DFT results

compound & space group & case & method & remark & result & experiment \\
\hline
Nd2NiO4 & I4/mmm & - & r²SCAN+U & 4f moments left out & maximum local moment m_max 1.59 μB; magnetisation μ_0M 0.00 T; energy by which FM order is favored over the best competing order -153 meV per magnetic atom & Nd2NiO4 (P42/ncm): ordered moment = 3.2 μB (for Nd, at 1.5 K, by neutron diffraction, on a polycrystal) \\
KAgGa2O4 & Pc & - & HSE06 & - & ΔH_f -1.56 eV/atom & - \\
MgW2N4 & Pnnm & - & r2SCAN & - & bulk elastic modulus 197 GPa & - \\
K5SbH3I & Pmc2_1, no. 26 & - & r²SCAN+rVV10 & - & net magnetic moment μ 0.00 μB/atom & - \\
cubic CeP2O7 & - & - & r²SCAN+U & - & ΔH_f -2.87 eV/atom & - \\
Sr5Ir6Zn6 & I4/mmm, no. 139 & - & a learned potential, on a structure that the potential relaxed and DFT didn't & - & V_MLIP (MLIP-relaxed geometry, not DFT-relaxed) 21.71 Å^3/atom; formation energy from a machine-learning potential on its own relaxed structure without DFT relaxation -0.176 eV/atom; MLIP energy above competing phases (MLIP-relaxed structure, no DFT relaxation) 106 meV atom⁻¹ & - \\
Mn5Ga2N & Cmmm, no. 65 & - & r2SCAN & - & mass density 6.87 g/cm^3; atomization energy per atom 3.63 eV/atom; DOS at the Fermi level 0.352 per eV per atom & - \\
Na3Sc8Zr3S16 & P63/mmc & (10-10) surface & r2SCAN & - & work function Φ 3.56 eV & - \\
Ni7Pt2B8 & C2/m, no. 12 & - & r2SCAN & - & ΔH_f -0.21 eV/atom & - \\
ScVO4 & Cmcm, no. 63 & - & HSE06 & - & ΔH_f -3.01 eV/atom & - \\
CsIn2AsSe2 & P-4m2, no. 115 & - & r²SCAN+rVV10 & - & bulk elastic modulus 36 GPa & - \\
Ag20Bi3RhF32 & I-42m, no. 121 & (1 0 1) surface plane & r2SCAN & perhaps lowered by a distortion & γ_surf 0.34 J m-2 & - \\
Hf2S3 & C2/m, no. 12 & neutral S monovacancy & r2SCAN & - & change in total cell magnetization due to one vacancy 0.00 μB & - \\
ZnSc2Se4 & P6_3mc, no. 186 & - & r²SCAN+rVV10 & - & ΔH_f -1.62 eV/atom & - \\
SrSnF6 & R-3, no. 148 & (11-20) surface plane, against: CdTe & HSE06, as a correction to r²SCAN+rVV10 & - & HSE06 depth of the valence band maximum below the vacuum level 11.38 eV; EA (HSE06) 4.05 eV & - \\
Y3BiO6 & Ia-3, no. 206 & - & r2SCAN & - & ΔH_f -3.19 eV/atom & - \\